First-principles data

Compound & Space group & Case & Functional & Remark & Result & expt. \\
\hline
rhombohedral CoNiSi4 & R-3m, no. 166 & neutral Co vacancy, 24-site supercell & DFT-PBEsol & - & density of states within about 0.4 eV of the Fermi level 0.252 states/eV per atom & - \\
rhombohedral La2CCl & R-3m, no. 166 & - & SevenNet-l3i5 (machine-learned potential) & - & volume 23.7 Å³/atom & volume = 23.54 Å³/atom (diffraction) \\
trigonal AuCuSn2 & P312, no. 149 & (11-20) surface plane, 3.7 Å thick film & DFT (LDA) & - & density of states within about 0.2 eV of the Fermi level 0.448 states/eV per atom & - \\
trigonal MoSSe & P-3m1, no. 164 & sheet, number of layers: 3 & DFT (LDA) & doubtful & ionization energy 4.71 eV & - \\
rock-salt zirconium nitride & Fm-3m, no. 225 & (001) surface plane, 9.1 Å thick film & DFT-PBEsol & - & work function 2.19 eV & ZrN (Fm-3m): work function = 3.9 eV \\
orthorhombic TaTi3Si4 & Pmmm, no. 47 & Sb on the Si site (site 1 of 2), 1 out of 16 & DFT-PBEsol & - & density of states within about 0.4 eV of the Fermi level 0.596 states/eV per atom & - \\
cubic niobium & Im-3m, no. 229 & (110) surface plane, 18.7 Å thick film & DFT-PBEsol & - & density of states within about 0.2 eV of the Fermi level 1.421 states/eV per atom & - \\
alpha-germanium telluride & - & (11-20) surface plane, 10.6 Å thick film & DFT-PBEsol & - & electron affinity 4.30 eV & GeTe (R3m): electron affinity = 4.2 eV (2e+20 carriers per cm³, from Al-Al2O3-GeTe junction, tunnelling) \\
gallium selenide & - & neutral Ga-on-Se antisite defect in a sheet, 36-site supercell & DFT (LDA) & doubtful & work function 5.10 eV & - \\
InGaAlSb3 & P3m1 & (11-20) surface, 6.6 Å film & DFT-PBEsol & - & ionization energy 4.73 eV & - \\
tetragonal lanthanum diiodide & I4/mmm, no. 139 & - & PBE+D3(BJ) & - & lattice constant a 3.903 Å; lattice constant c 13.70 Å; density 6.248 g/cm³; mean distance to the nearest neighbour 3.341 Å; mean spacing of the layers 6.852 Å & a = 3.922, c = 13.97 Å (MoSi2 type) \\
cubic Pa3Sb4 & I-43d, no. 220 & - & SevenNet-l3i5 (machine-learned potential) & - & energy of formation -0.54 eV/atom & - \\
monoclinic MgZnBr4 & P2/m, no. 10 & sheet, number of layers: 2 & HSE06+D3(BJ) & - & ionization energy 7.97 eV & - \\
cubic Li3BaGaTe4 & P-43m, no. 215 & neutral Te-on-Li antisite defect, 36-atom simulation cell, with respect to the elemental phases & PBE+D3 & doubtful: it includes the strain energy of another functional's geometry & defect formation energy 2.48 eV & - \\
orthorhombic TiMoP2 & Imm2, no. 44 & As on the P site (next to 4 Mo and 2 Ti), 1 out of 18 & DFT-r2SCAN & - & substitution energy 0.65 eV & - \\
NaBiS2 & R-3m & (11-20) surface, 8.0 Å film & DFT-r2SCAN & doubtful: it includes the strain energy of another functional's geometry & surface energy 0.44 J/m2 & - \\